{"formula": "LaFCl2", "sg": "P63/mmc", "case": "+1.6% biaxial strain in the (0001) plane", "xc": "HSE06+D3", "ΔE vs. the undeformed cell [meV per atom]": 5.584, "average of the two in-plane principal stresses (tension taken as positive) [GPa]": 2.334}
{"formula": "SiH8", "sg": "I-4m2", "case": "at 1 GPa", "xc": "mTASK", "computed minimum direct band gap [eV]": 11.81}
{"formula": "PdCrSe4", "sg": "P2/m", "case": "no spin", "xc": "LDA", "remark": "doubtful: it includes the strain energy of another functional's geometry", "ΔE vs. ferromagnetic start [meV per Cr atom]": 439.4}
{"formula": "VFe3", "sg": "Pm-3m", "xc": "LDA", "Debye temperature from elastic wave velocities [K]": 602.3}
{"formula": "Ba3Au2Zn2P4", "sg": "P-3m1, #164", "case": "-1% biaxial strain in the (0001) plane", "xc": "HSE06", "DOS within ~0.4 eV of EF [states/eV per atom]": 0.104}
{"formula": "C2F6Br5SeTa", "sg": "Cmc21, #36", "xc": "r2SCAN+D3(BJ)", "remark": "doubtful", "electron effective mass m* [m_e]": 4.87}
{"formula": "ZrPdAuIn", "sg": "F-43m, #216", "case": "+2% biaxial strain in the (111) plane, other dimensions held", "xc": "LDA", "DOS within ~0.2 eV of EF [states/eV per atom]": 0.472, "average vF [10⁵ m/s]": 5.634}
{"formula": "Mg2CdI6", "sg": "C2/m", "xc": "HSE06+D3", "a-axis lattice constant [Å]": 18.67, "lattice constant b [Å]": 4.194, "lattice constant c [Å]": 8.615, "crystal density [g cm⁻³]": 4.708, "nearest-neighbor distance averaged over all atoms [Å]": 2.927, "lattice angle β of the conventional cell [deg]": 105.3}
{"formula": "HfCu4Cd", "sg": "F-43m, #216", "xc": "HSE06", "computed bandgap energy [eV]": 0.00}
{"formula": "Pt5NiGe3", "sg": "Amm2, #38", "xc": "PBEsol+DMFT", "largest persistent d-electron local moment in the paramagnet [μB]": 0.051, "instantaneous d-shell moment (maximum over sites) [μB]": 0.964, "m*/m_band": 1.087}
{"formula": "C2Cl4N3P", "sg": "Cmcm, #63", "case": "-3% uniaxial strain along [001]", "xc": "r2SCAN+rVV10", "remark": "doubtful", "electron effective mass m* [m_e]": 3.27}
{"formula": "Hf3NbO8", "sg": "Cmmm, #65", "case": "+3% uniaxial strain along [010]", "xc": "optPBE-vdW", "computed bandgap energy [eV]": 0.00}
{"formula": "CuV2O6 (copper(II) metavanadate)", "sg": "P-1, #2", "case": "-1% uniaxial strain along [001]", "xc": "r²SCAN", "magnetization M [μB/atom]": 0.11}
{"formula": "AuNi2InSn4", "sg": "P-3m1", "case": "-0.5% biaxial strain in the (11-20) plane", "xc": "HSE06", "atomic volume [Å^3/atom]": 20.5}
{"formula": "Li2PbNb2O7", "sg": "I4/mmm", "xc": "PBEsol", "electron effective mass m* [m_e]": 0.43}
{"formula": "cubic double perovskite Sr2WCdO6", "sg": "Fm-3m", "xc": "HSE06", "remark": "doubtful: it includes the strain energy of another functional's geometry", "ΔHf [eV/atom]": -2.35}
{"formula": "CuCr5Se8", "sg": "F-43m", "xc": "M06-SX", "magnetization M [μB/atom]": 1.07}
{"formula": "K4CuAgSbBi", "sg": "Cm, #8", "xc": "ωB97X", "computed bandgap energy [eV]": 5.28}
{"formula": "Zr2SiC", "sg": "P63/mmc, #194", "xc": "PBEsol", "computed bandgap energy [eV]": 0.00}
{"formula": "BaCrPO6", "sg": "P312, #149", "xc": "r²SCAN", "Debye temperature from elastic wave velocities [K]": 477.7}
{"formula": "ZnSnSeTe", "sg": "Amm2, #38", "xc": "HSE06", "DOS within ~0.2 eV of EF [states/eV per atom]": 0.300, "average vF [10⁵ m/s]": 8.252}
{"formula": "Mg7Li", "sg": "P-6m2, #187", "xc": "vdW-DF2", "ΔHf [eV/atom]": -0.02}
{"formula": "SrSc2S3O", "sg": "Cmc21, #36", "case": "+0.75% biaxial strain in the (001) plane", "xc": "r²SCAN", "computed bandgap energy [eV]": 1.30}
{"formula": "HfZrTiO6", "sg": "I4mm, #107", "xc": "r²SCAN", "a-axis lattice constant [Å]": 3.524, "lattice constant c [Å]": 14.96, "crystal density [g cm⁻³]": 7.397, "nearest-neighbor distance averaged over all atoms [Å]": 2.147}
{"formula": "cinnabar mercury(II) telluride", "case": "-3.6% uniaxial strain along [0001]", "xc": "PBEsol", "atomic volume [Å^3/atom]": 29.8, "experimental value": "unstrained HgTe (F-43m): volume = 34.01 Å³/atom (diffraction)"}
{"formula": "V2Pt3Zn", "sg": "P4/mmm, #123", "case": "+0.8% biaxial strain in the (110) plane", "xc": "r²SCAN", "DOS within ~0.2 eV of EF [states/eV per atom]": 0.559, "ΔE vs. the undeformed cell [meV per atom]": 1.729, "average of the two in-plane principal stresses (tension taken as positive) [GPa]": 2.381}
{"formula": "BaLaFe2O6", "sg": "P4/mmm, #123", "xc": "MS-B86bl", "DOS within ~0.2 eV of EF [states/eV per atom]": 0.314, "spin polarisation near the Fermi level [%]": -29.72, "maximum local spin moment [μB]": 3.264}
{"formula": "B4N2PSb", "sg": "Cm, #8", "xc": "GFN1-xTB (tight binding)", "DOS within ~0.2 eV of EF [states/eV per atom]": 0.105}
{"formula": "Hg2Mg3SSe4", "sg": "R3m, #160", "case": "+0.8% uniaxial strain along [0001]", "xc": "HSE06", "computed bandgap energy [eV]": 1.05}
{"formula": "HfV2SnS8", "sg": "P2/m", "case": "on the lattice of TiV2SnS8", "xc": "r2SCAN+D3(BJ)", "DOS within ~0.4 eV of EF [states/eV per atom]": 0.367, "spin polarisation near the Fermi level [%]": 80.26, "maximum local spin moment [μB]": 1.203}
{"formula": "Hf3Nb3Ge2Si", "sg": "P-62m, #189", "xc": "r²SCAN", "optical reflectance for 589 nm light [%]": 59.47, "index of refraction at 589 nm": 4.104, "index of refraction at 193 nm": 1.656, "193 nm extinction coefficient": 1.984}
{"formula": "Hf4CoNi3Si4", "sg": "Pmm2, #25", "xc": "r²SCAN", "ΔHf [eV/atom]": -0.41}